First-principles data

We ran r²SCAN on monoclinic PRh₃S₄ (Cc) and found that its V/N is 15.7 A^3/atom. When triclinic I₁₀NiY₆ (P1̄) is calculated with GGA-PBE, the calculated density is 4.70 g/cc, the decomposition energy ΔEd (compound minus competing phases) is -11 meV/atom and the cohesive energy is 3.76 eV atom⁻¹. We ran DD-r2SCANH with spin-orbit coupling on tetragonal BrF₂K (P4/mmm) and found that its energy by which the lowest direct gap exceeds the band gap with the DD-r2SCANH functional is 0.06 eV. When BaNiO2 (Fdd2) is calculated with r2SCAN+U, the highest magnetic moment on any atom is 1.61 Bohr magnetons, the saturation magnetization is 0.00 T and the min(E_non-FM) − EFM is -10 meV per magnetic atom. We ran r2SCAN+U on orthorhombic AgCoF₃ (Cmmm) and found that its calculated density is 6.06 g/cc. We ran a study of an altermagnet's splitting in HSE06 (with r2SCAN+rVV10's k-mesh correction) on orthorhombic CaMn₃Te₄ (Fdd2) (remark: from a coarse k-mesh) and found that its HSE06-calculated average altermagnetic (AM) splitting of opposite-spin bands is 0.108 eV. We ran r²SCAN on monoclinic LiLuN₄Si₂ (Pc) and found that its ΔEf is -1.45 eV atom⁻¹. When monoclinic Co₃Mn₇O₁₆ (Pm) is calculated with r2SCAN+U, the calculated density is 5.13 g/cc. We ran r²SCAN on triclinic Li₈O₂₅Tc₆ (P1) and found that its V/N is 12.3 A^3/atom. We ran HSE on Na2MgSi5O12 (C2) and found that its theoretical lowest direct bandgap is 6.95 eV. When Pb2GeCl6 (P31m) is calculated with r2SCAN+rVV10, the V/N is 25.1 A^3/atom. When orthorhombic LiNi₂O₄ (Imma) is calculated with r2SCAN+U, the ΔEf is -1.03 eV atom⁻¹. When orthorhombic NaBO₂ (sodium metaborate) (Cmc2₁) is calculated with HSE, the theoretical lowest direct bandgap is 6.15 eV. We ran r²SCAN on tetragonal B₂Ir₂Zn (I4/mmm) and found that its ΔEf is -0.35 eV atom⁻¹. We ran GGA-PBE on orthorhombic La₃O₁₂Ti₄ (Amm2) and found that its calculated density is 5.55 g/cc, its decomposition energy ΔEd (compound minus competing phases) is 25 meV/atom, its cohesive energy is 7.00 eV atom⁻¹ and its DOS at EF is 0.28 per eV per atom. When triclinic O₁₅Rb₄ (P1) (share: 45) is calculated with HSE06 with 45% exact exchange, the HSE06 band gap with 45% exact exchange is 1.71 eV. We ran r²SCAN on tetragonal InLa₂Pt₂ (P4/mbm) and found that its shear modulus μ is 31 GPa and its Young modulus is 83 GPa. When antiperovskite PPt₃Sr is calculated with r²SCAN, the calculated density is 12.68 g/cc, the decomposition energy ΔEd (compound minus competing phases) is -31 meV/atom, the cohesive energy is 5.38 eV atom⁻¹ and the DOS at EF is 0.44 per eV per atom. When TaV2B4P (P-6m2) is calculated with r²SCAN, the K0 is 270 GPa. When monoclinic TiF₄ (titanium tetrafluoride) (P2₁/m) (nonmagnetic calculation) is calculated with r2SCAN+rVV10, the V/N is 13.7 A^3/atom. When tetragonal HNi₂ (P4/nmm) is calculated with r²SCAN, the calculated density is 8.52 g/cc, the decomposition energy ΔEd (compound minus competing phases) is 29 meV/atom, the cohesive energy is 3.86 eV atom⁻¹ and the DOS at EF is 0.77 per eV per atom. When triclinic CLi₃N₅ (P1̄) is calculated with HSE, the theoretical E_gap is 5.01 eV. When orthorhombic Ba₂Fe₂O₅ (dibarium ferrite) (Pbam) is calculated with r²SCAN, the theoretical lowest direct bandgap is 2.18 eV. When monoclinic LaO₆SbSr₂ (P2₁/c) is calculated with HSE, the theoretical lowest direct bandgap is 5.72 eV. We ran r2SCAN+U on rhombohedral lanthanum nickel manganite and found that its electron effective mass in the lightest direction is 1.12 m_e, its heaviest principal electron mass is 1.40 m_e, its m*_DOS,e is 1.85 m_e, its energy of the next band above the CBM at the same k-point, relative to the CBM is 1.44 eV, its smallest splitting between the lowest and next conduction bands near the conduction band minimum is 1.19 eV and its magnitude of the exchange splitting of the conduction band edge is 1.02 eV. We ran r²SCAN on tetragonal C₅MoTa₄ (I4/m) and found that its V/N is 11.0 A^3/atom. We ran r²SCAN on tetragonal W₂B (ditungsten boride) (I4/mcm) and found that its ΔEf is -0.27 eV atom⁻¹. In the lab, it shows a formation enthalpy of -87 kJ/mol (single crystal). We ran r2SCAN+D4 on triclinic Cl₄I₆O₇S₂ (P1) and found that its net magnetization is 0.00 Bohr magnetons per atom. We ran r²SCAN on MgAl2GeO6 (P-1) and found that its V/N is 9.0 A^3/atom. When cubic Rb₂NiF₆ (rubidium hexafluoronickelate(IV)) (Fm3̄m) is calculated with GGA-PBE, the V/N is 18.0 A^3/atom. Experiment gives Rb2NiF6 (Fm-3m) a volume of 16.83 Å³/atom (diffraction). We ran r²SCAN on cubic Al₄Mn₃O₁₂Y (Im3̄) and found that its net magnetization is 0.00 Bohr magnetons per atom. When rhombohedral Cl₆NaTl₂Y (R3̄) is calculated with r2SCAN+rVV10, the calculated density is 4.33 g/cc, the decomposition energy ΔEd (compound minus competing phases) is 22 meV/atom and the cohesive energy is 3.82 eV atom⁻¹.